Compound, Symmetry, System, measured, Theory, Remark, Result
Ga2SeS4, C2/m, -, -, rVV10, -, energy of formation -0.51 eV per atom
CuAgZnSiSTe3, P1, "biaxial ε∥ = -1.6%, (001) plane", -, HSE, -, "calculated smallest direct gap 1.182 eV; energy relative to the unstrained cell 2.731 meV/atom; mean in-plane stress, positive in tension -1.064 GPa"
ordered Hg0.25Zn0.75S, R3m, -, -, r²SCAN, doubtful, mean electronic relative permittivity 6.176; long-wavelength refractive index (mean over directions) 2.485
SiN3Cl, P2_1/m, -, -, GGA-PBEsol, -, static permittivity 6.5
SnO2, P3_221, -, SnO2 (P42/mnm): volume = 11.92 Å³/atom (diffraction), AM05, -, volume 17.8 Å³ per atom
CrWPt2, C2/m, -, -, HISS, -, net moment 0.76 μB per atom
B3P2N, P3m1, -, -, HISS, -, lowest optical phonon at the zone centre (negative if imaginary) 148.6 cm⁻¹
MoRh6Ga, P4/mmm, -, -, HSE, -, energy of formation -0.44 eV per atom
RhCuAl2, P4/mmm, -, -, PET-OMAD-S (machine-learned potential), -, shear modulus (Hill average) 64.03 GPa; Young's modulus (Hill average) 168.6 GPa; Poisson's ratio (Hill average) 0.317; longitudinal speed of sound in a polycrystal 5.821 km/s; transverse speed of sound in a polycrystal 3.015 km/s; elastic Debye temperature 427.4 K
In5Ga2Sb5As2, R3m, at 3 GPa, -, r²SCAN, -, lattice constant a 4.381 Å; lattice constant c 75.51 Å; density 5.843 g/cm³; mean distance to the nearest neighbour 2.650 Å; mean distance from the Sb site to its 4 nearest neighbours 2.719 Å
HgYAuGa, F-43m, -, -, HSE, -, lowest optical phonon at the zone centre (negative if imaginary) 81.28 cm⁻¹
ScPd2Si2, I4/mmm, -, -, HSE, -, volume 15.9 Å³ per atom
TiMo2TaSi4, Pmm2, -, -, PET-OMat-S (machine-learned potential), -, bulk modulus 173 GPa
Cs2SrPbBi2, P-4m2, -, -, GGA-PBEsol, -, energy of formation -0.52 eV per atom
Mg3BAsO3, P6_3/mmc, -, -, PET-OMAD-S+D3(BJ) (machine-learned potential), without LO-TO splitting, top optical phonon 1413 cm⁻¹
Tl2AsPF8, C2, -, -, GGA-PBEsol, -, volume 18.6 Å³ per atom
SrPb3O4, I4mm, -, -, MACE-MPA-0 (machine-learned potential), without LO-TO splitting, top optical phonon 440 cm⁻¹
FePdP, P4/nmm, -, -, HSE, doubtful, elastic constant C11 187.2 GPa; elastic constant C12 119.5 GPa; elastic constant C13 84.00 GPa; elastic constant C33 243.0 GPa; elastic constant C44 28.94 GPa
Nb4GaC2P, P-6m2, -, -, GGA-PBEsol, -, energy of formation -0.76 eV per atom
fluorite-type SrCl2, -, "biaxial ε∥ = -4.5%, (001) plane", -, GGA-PBEsol, without LO-TO splitting, top optical phonon 215 cm⁻¹
SiTe, Cmc2_1, "biaxial ε∥ = -2%, (010) plane", -, rev-vdW-DF2, -, calculated smallest direct gap 0.291 eV
MgY2ScN, P4/mmm, -, -, vdW-DF2, -, volume 22.3 Å³ per atom
Ga2AlSb3, F222, -, -, HSE, -, volume 23.2 Å³ per atom
InFeB2O6, R-3, "+2% uniaxial deformation along [11-20], cell otherwise fixed", -, HSE, not the ground state, lowest optical phonon at the zone centre (negative if imaginary) 175.3 cm⁻¹
Cd5HgSe4Te2, P3m1, +4.5% uniaxial strain along [11-20], -, M06-2X, -, calculated band gap 2.86 eV
B7AlN8, P3m1, -, -, r²SCAN, -, calculated band gap 3.80 eV
Mg3MnSe2Te2, R3m, -, -, r²SCAN, not the ground state, net moment 0.62 μB per atom
Mg2Y6Ga3Si, I4mm, -, -, GGA-PBEsol, -, density of states within about 0.4 eV of the Fermi level 0.672 states/eV per atom
V6IrNi, Pm-3, -, -, DFT-LDA, -, density of states within about 0.2 eV of the Fermi level 0.919 states/eV per atom
TiCo2Al2, I4/mmm, under an applied pressure of 2 GPa, -, PBEsol+SOC, -, "density of states within about 0.2 eV of the Fermi level 0.855 states/eV per atom; largest spin moment on one atom 1.262 μB; largest orbital moment on one atom, in size 0.044 μB"
Na2ThAu2Se4, C2/m, -, -, r²SCAN+SOC, doubtful: the gap is so narrow that the bands may be inverted, hole mass (harmonic mean over directions) 0.199 m_e
KBeSb, P6_3/mmc, -, -, EV93, -, mean electronic relative permittivity 7.536; long-wavelength refractive index (mean over directions) 2.745